Calculated properties

We ran MACE-MPA-0 (machine-learned potential) on ordered Sn0.125Si0.875C (space group P3m1) and found that its bulk modulus is 204 GPa.
We ran CHGNet 0.3.0 (machine-learned potential) on C (carbon) (space group Fd-3m) and found that its bulk modulus is 318 GPa. In the lab, it shows a bulk modulus of 442 GPa (diamond).
When Pt2PdNiSi4 (space group Pm) is calculated with MACE-MPA-0 (machine-learned potential), the bulk modulus is 163 GPa.
We ran RPBE on Ti (titanium) (space group Fm-3m) and found that its bulk modulus is 104 GPa. In experiments on Ti (α (hcp), P63/mmc), the bulk modulus is 108.4 GPa (293 K).
We ran PET-OMat-S (machine-learned potential) on VBC (space group P-6m2) and found that its bulk modulus is 274 GPa.
When Al3NiCu (space group P3m1) is calculated with SevenNet-0 (machine-learned potential), the bulk modulus is 127 GPa.
When Ce4AuAgCu2 (space group Pmmm) is calculated with PET-OMat-S (machine-learned potential), the bulk modulus is 66 GPa.
When Cd2EuPSb (space group P3m1) is calculated with MACE-MPA-0 (machine-learned potential), the bulk modulus is 46 GPa.
When AlGa2LuO6 (space group R3) is calculated with SevenNet-l3i5 (machine-learned potential), the bulk modulus is 177 GPa.
We ran PET-OMat-S (machine-learned potential) on Mn2Cu2AsSb (space group P4mm) (remark: not the ground state) and found that its bulk modulus is 106 GPa.
When ordered AlAs0.5Sb0.5 (space group P-4m2) is calculated with PET-MAD-S 1.6 (machine-learned potential), the bulk modulus is 58 GPa.
When FeSe2 (iron diselenide) (space group P6_3/mmc) is calculated with PBE+D3(BJ), the bulk modulus is 49 GPa. Experimentally, FeSe2 (marcasite-type orthorhombic, Pnnm) has a bulk modulus of 114.1 GPa (single crystal, 300 K, single-crystal X-ray microdiffraction in diamond anvil cell).
We ran SevenNet-0+D3(BJ) (machine-learned potential) on TiSiO4 (titanium orthosilicate) (space group F222) and found that its bulk modulus is 73 GPa.
When FeAs2 (iron diarsenide) (space group Pnnm) is calculated with MACE-MPA-0+D3(BJ) (machine-learned potential), the bulk modulus is 165 GPa.
When Sc4CN3 (space group Pm-3m) is calculated with PET-MAD-S 1.6 (machine-learned potential), the bulk modulus is 182 GPa.
When Al3GaIn3P7 (space group R3m) is calculated with GFN1-xTB (tight binding), the bulk modulus is 69 GPa.